Calculated properties

compound  space group  system  method  remark  result  measured
Li4AsI  I4/mmm  -  WC  -  DOS within ~0.2 eV of EF 0.105 states/eV per atom  -
Fe3PtNi8  Pmmm, No. 47  -  MACE-MPA-0 (machine-learned potential)  without LO-TO splitting  highest phonon wavenumber at q = 0 (without LO–TO splitting) 264 cm⁻¹  -
Sn2SeO3  R-3m, No. 166  -  WC  -  single-crystal elastic constant C13 45.95 GPa; single-crystal elastic constant C33 151.3 GPa; single-crystal elastic constant C44 42.94 GPa; Poisson's ratio (Voigt–Reuss–Hill average) 0.263; polycrystalline P-wave velocity 4.735 km s⁻¹; aggregate shear-wave velocity VS 2.685 km s⁻¹  -
WMo3O8  P-6m2  -  DFT (LDA)  -  electron effective mass 0.64 m0  -
GaAlAs2  P3m1, No. 156  -  PET-MAD-S 1.6+D3(BJ) (machine-learned potential)  without LO-TO splitting  highest phonon wavenumber at q = 0 (without LO–TO splitting) 368 cm⁻¹  -
Ta3NbV4O20  Pm  -  PBE+U  -  E_form -2.85 eV/atom  -
Sn2As2O7  P21/c  -  mBJ  -  calculated lowest direct bandgap 3.071 eV  -
SnSiC2  P63mc, No. 186  -  DFT (r2SCAN)  without LO-TO splitting  highest phonon wavenumber at q = 0 (without LO–TO splitting) 894 cm⁻¹  -
β-cristobalite SiO2  I-42d, No. 122  -  PW91  -  average volume per atom 15.6 Å3/atom  SiO2 (P3221): volume = 12.56 Å³/atom (diffraction)
Cs2Pb2Cl3Br3  Pmmm, No. 47  -  DFT-PBEsol  -  electron effective mass 0.20 m0  -
Ga2Al2SiO8  C2/m, No. 12  +1.6% equibiaxial strain in (001), other strain components zero  DFT-PBE  doubtful  hole conductivity effective mass (directional harmonic mean) 3.663 m0  -
LaMnRuSi2  I-4m2, No. 119  -1.5% axial strain in the [100] direction  DFT (r2SCAN)  -  magnetic moment 0.53 μB per atom  -
Mg2Pb  Fm-3m  -  DFT-PBEsol  -  average volume per atom 27.0 Å3/atom  volume = 26.62 Å³/atom (diffraction)
CdTe  Fm-3m  on the lattice of SnTe  rev-vdW-DF2  -  bulk elastic modulus 20 GPa  CdTe (6-coordinate, Fm-3m): bulk modulus = 68.7 GPa (high-pressure phase)
BiMnS3  C2/m, No. 12  -  r2SCAN+rVV10  doubtful: it includes the strain energy of another functional's geometry  E_form -0.55 eV/atom  -
NiPdSi2  P21, No. 4  +4.5% equibiaxial strain in (100), other strain components zero  DFT (r2SCAN)  -  average nearest-neighbor distance ⟨dNN⟩ 2.388 Å; distance from palladium to the closest atom in its first coordination shell 2.442 Å; longest Pd bond length in the first coordination shell 3.418 Å  -
Mg5ZnO6  P2/m, No. 10  -1.2% axial strain in the [001] direction  DFT-PBE  -  longest Mg bond length in the first coordination shell 2.133 Å; average Poisson strain 0.215 %  -
TiWO5  Pmn21, No. 31  under +0.75% shear between [010] and [100]  DFT-PBE  -  E_strained − E_unstrained 0.128 meV per atom; stress in shear 0.407 GPa  -
Ti2VCu3  P3m1, No. 156  pressure: 2 GPa  AM05  -  average volume per atom 13.0 Å3/atom  -
SrCaO2  R-3m, No. 166  pressure: 6 GPa  rigid-ion Morse (force field)  without LO-TO splitting  highest phonon wavenumber at q = 0 (without LO–TO splitting) 549 cm⁻¹  -
Mo3Mn3C  Fd-3m  -  DFT-PBE  -  magnetic moment 0.17 μB per atom  -
CdHgZn2S4  P3m1, No. 156  -  MACE-MPA-0 (machine-learned potential)  -  single-crystal elastic constant C44 17.05 GPa; Poisson's ratio (Voigt–Reuss–Hill average) 0.339; polycrystalline P-wave velocity 4.062 km s⁻¹; aggregate shear-wave velocity VS 2.006 km s⁻¹; elastic Debye temperature θD 234.6 K  -
TiAu4  I4/m, No. 87  -  DFT (LDA)  doubtful  DOS within ~0.2 eV of EF 0.483 states/eV per atom  -
CdCl2-type NiCl2  R-3m  -  DFT (LDA)  doubtful  electron effective mass 1.06 m0  -